NF3 (Pa-3) / a learned potential, harmonic, on a structure that the potential relaxed and DFT didn't / lowest zone-center optical phonon frequency (MLIP, imaginary shown as negative): -15 cm-1 / highest Γ-point phonon frequency without LO-TO splitting (machine-learning potential): 1053 cm-1 / phonon ω_min over cell-doubling q (ML potential, < 0 if imaginary): -6 cm-1 / highest phonon frequency from a machine-learned interatomic potential: 1053 cm-1
orthorhombic Nb5TcNi2B6 (Amm2), element: Tc / a learned potential, harmonic, on a structure that the potential relaxed and DFT didn't / lowest zone-center optical phonon frequency (MLIP, imaginary shown as negative): 134 cm-1 / highest Γ-point phonon frequency without LO-TO splitting (machine-learning potential): 669 cm-1 / phonon ω_min over cell-doubling q (ML potential, < 0 if imaginary): 72 cm-1 / frequency of the most unstable phonon mode with a machine-learned interatomic potential (negative, or 0 if all modes are stable): 0 cm-1 / highest phonon frequency from a machine-learned interatomic potential: 673 cm-1 / MLIP-predicted mean phonon wavenumber: 360 cm-1
La5Rh3 (I-4) / a learned potential, harmonic, on a structure that the potential relaxed and DFT didn't / lowest zone-center optical phonon frequency (MLIP, imaginary shown as negative): 31 cm-1 / highest Γ-point phonon frequency without LO-TO splitting (machine-learning potential): 143 cm-1 / phonon ω_min over cell-doubling q (ML potential, < 0 if imaginary): 16 cm-1 / frequency of the most unstable phonon mode with a machine-learned interatomic potential (negative, or 0 if all modes are stable): 0 cm-1 / highest phonon frequency from a machine-learned interatomic potential: 145 cm-1 / MLIP-predicted mean phonon wavenumber: 88 cm-1
K3CuIn4Se8 (P21) / a learned potential, harmonic, on a structure that the potential relaxed and DFT didn't / lowest zone-center optical phonon frequency (MLIP, imaginary shown as negative): 35 cm-1 / highest Γ-point phonon frequency without LO-TO splitting (machine-learning potential): 256 cm-1 / phonon ω_min over cell-doubling q (ML potential, < 0 if imaginary): 20 cm-1 / frequency of the most unstable phonon mode with a machine-learned interatomic potential (negative, or 0 if all modes are stable): 0 cm-1 / highest phonon frequency from a machine-learned interatomic potential: 258 cm-1 / MLIP-predicted mean phonon wavenumber: 127 cm-1
trigonal CrTiTaO6 (P312) / a learned potential, harmonic, on a structure that the potential relaxed and DFT didn't / lowest zone-center optical phonon frequency (MLIP, imaginary shown as negative): 18 cm-1 / highest Γ-point phonon frequency without LO-TO splitting (machine-learning potential): 844 cm-1 / phonon ω_min over cell-doubling q (ML potential, < 0 if imaginary): 46 cm-1 / frequency of the most unstable phonon mode with a machine-learned interatomic potential (negative, or 0 if all modes are stable): -39 cm-1 / highest phonon frequency from a machine-learned interatomic potential: 875 cm-1
hexagonal Zr2GaN (P63/mmc), element: Ga / a learned potential, harmonic, on a structure that the potential relaxed and DFT didn't / lowest zone-center optical phonon frequency (MLIP, imaginary shown as negative): 79 cm-1 / highest Γ-point phonon frequency without LO-TO splitting (machine-learning potential): 540 cm-1 / phonon ω_min over cell-doubling q (ML potential, < 0 if imaginary): 48 cm-1 / frequency of the most unstable phonon mode with a machine-learned interatomic potential (negative, or 0 if all modes are stable): 0 cm-1 / highest phonon frequency from a machine-learned interatomic potential: 547 cm-1 / MLIP-predicted mean phonon wavenumber: 260 cm-1
Co2BeAl4 (Cmmm) / a learned potential, harmonic, on a structure that the potential relaxed and DFT didn't / lowest zone-center optical phonon frequency (MLIP, imaginary shown as negative): 164 cm-1 / highest Γ-point phonon frequency without LO-TO splitting (machine-learning potential): 511 cm-1 / phonon ω_min over cell-doubling q (ML potential, < 0 if imaginary): 89 cm-1 / frequency of the most unstable phonon mode with a machine-learned interatomic potential (negative, or 0 if all modes are stable): 0 cm-1 / highest phonon frequency from a machine-learned interatomic potential: 514 cm-1 / MLIP-predicted mean phonon wavenumber: 279 cm-1
orthorhombic CsPt9CuSiAs2 (Amm2) / a learned potential, harmonic, on a structure that the potential relaxed and DFT didn't / lowest zone-center optical phonon frequency (MLIP, imaginary shown as negative): 34 cm-1 / highest Γ-point phonon frequency without LO-TO splitting (machine-learning potential): 387 cm-1 / phonon ω_min over cell-doubling q (ML potential, < 0 if imaginary): 15 cm-1 / frequency of the most unstable phonon mode with a machine-learned interatomic potential (negative, or 0 if all modes are stable): 0 cm-1 / highest phonon frequency from a machine-learned interatomic potential: 387 cm-1 / MLIP-predicted mean phonon wavenumber: 143 cm-1
trigonal La2BiAl3O9 (P3c1) / a learned potential, harmonic, on a structure that the potential relaxed and DFT didn't / lowest zone-center optical phonon frequency (MLIP, imaginary shown as negative): -12 cm-1 / highest Γ-point phonon frequency without LO-TO splitting (machine-learning potential): 787 cm-1 / phonon ω_min over cell-doubling q (ML potential, < 0 if imaginary): 30 cm-1 / frequency of the most unstable phonon mode with a machine-learned interatomic potential (negative, or 0 if all modes are stable): -12 cm-1 / highest phonon frequency from a machine-learned interatomic potential: 789 cm-1
monoclinic BaTa2Si4O14 (Pc) / a learned potential, harmonic, on a structure that the potential relaxed and DFT didn't / lowest zone-center optical phonon frequency (MLIP, imaginary shown as negative): 63 cm-1 / highest Γ-point phonon frequency without LO-TO splitting (machine-learning potential): 1247 cm-1 / phonon ω_min over cell-doubling q (ML potential, < 0 if imaginary): 48 cm-1 / frequency of the most unstable phonon mode with a machine-learned interatomic potential (negative, or 0 if all modes are stable): 0 cm-1 / highest phonon frequency from a machine-learned interatomic potential: 1310 cm-1 / MLIP-predicted mean phonon wavenumber: 478 cm-1
cubic silicon(IV) sulfide (I-43m) / a learned potential, harmonic, on a structure that the potential relaxed and DFT didn't / lowest zone-center optical phonon frequency (MLIP, imaginary shown as negative): 91 cm-1 / highest Γ-point phonon frequency without LO-TO splitting (machine-learning potential): 587 cm-1 / phonon ω_min over cell-doubling q (ML potential, < 0 if imaginary): 38 cm-1 / frequency of the most unstable phonon mode with a machine-learned interatomic potential (negative, or 0 if all modes are stable): 0 cm-1 / highest phonon frequency from a machine-learned interatomic potential: 605 cm-1 / MLIP-predicted mean phonon wavenumber: 315 cm-1 [expt.: SiS2 (bulk chain structure of edge-sharing tetrahedra, Ibam): highest zone-centre phonon 630 cm⁻¹ (Raman)]
hexagonal gadolinium sesquioxide (P-3m1) / a learned potential, harmonic, on a structure that the potential relaxed and DFT didn't / lowest zone-center optical phonon frequency (MLIP, imaginary shown as negative): 107 cm-1 / highest Γ-point phonon frequency without LO-TO splitting (machine-learning potential): 482 cm-1 / phonon ω_min over cell-doubling q (ML potential, < 0 if imaginary): 66 cm-1 / frequency of the most unstable phonon mode with a machine-learned interatomic potential (negative, or 0 if all modes are stable): 0 cm-1 / highest phonon frequency from a machine-learned interatomic potential: 580 cm-1 / MLIP-predicted mean phonon wavenumber: 288 cm-1 [expt.: Gd2O3 (Ia-3): highest zone-centre phonon 569 cm⁻¹ (powder, Raman)]
KNaFe2P2O8 (P21/m) / a learned potential, harmonic, on a structure that the potential relaxed and DFT didn't / lowest zone-center optical phonon frequency (MLIP, imaginary shown as negative): -51 cm-1 / highest Γ-point phonon frequency without LO-TO splitting (machine-learning potential): 1119 cm-1 / phonon ω_min over cell-doubling q (ML potential, < 0 if imaginary): -72 cm-1 / frequency of the most unstable phonon mode with a machine-learned interatomic potential (negative, or 0 if all modes are stable): -72 cm-1 / highest phonon frequency from a machine-learned interatomic potential: 1154 cm-1
NaLiMg2AlP3O12 (Ibca), element: Li / a learned potential, harmonic, on a structure that the potential relaxed and DFT didn't / lowest zone-center optical phonon frequency (MLIP, imaginary shown as negative): -76 cm-1 / highest Γ-point phonon frequency without LO-TO splitting (machine-learning potential): 1200 cm-1 / phonon ω_min over cell-doubling q (ML potential, < 0 if imaginary): -79 cm-1 / frequency of the most unstable phonon mode with a machine-learned interatomic potential (negative, or 0 if all modes are stable): -79 cm-1 / highest phonon frequency from a machine-learned interatomic potential: 1218 cm-1
NaPd3Hg5 (P6/mmm), element: Na / a learned potential, harmonic, on a structure that the potential relaxed and DFT didn't / lowest zone-center optical phonon frequency (MLIP, imaginary shown as negative): 33 cm-1 / highest Γ-point phonon frequency without LO-TO splitting (machine-learning potential): 233 cm-1 / phonon ω_min over cell-doubling q (ML potential, < 0 if imaginary): 10 cm-1 / frequency of the most unstable phonon mode with a machine-learned interatomic potential (negative, or 0 if all modes are stable): 0 cm-1 / highest phonon frequency from a machine-learned interatomic potential: 233 cm-1 / MLIP-predicted mean phonon wavenumber: 97 cm-1
rhombohedral Zr6CI12 (R-3), element: C / a learned potential, harmonic, on a structure that the potential relaxed and DFT didn't / lowest zone-center optical phonon frequency (MLIP, imaginary shown as negative): 45 cm-1 / highest Γ-point phonon frequency without LO-TO splitting (machine-learning potential): 620 cm-1 / phonon ω_min over cell-doubling q (ML potential, < 0 if imaginary): 28 cm-1 / frequency of the most unstable phonon mode with a machine-learned interatomic potential (negative, or 0 if all modes are stable): 0 cm-1 / highest phonon frequency from a machine-learned interatomic potential: 622 cm-1 / MLIP-predicted mean phonon wavenumber: 143 cm-1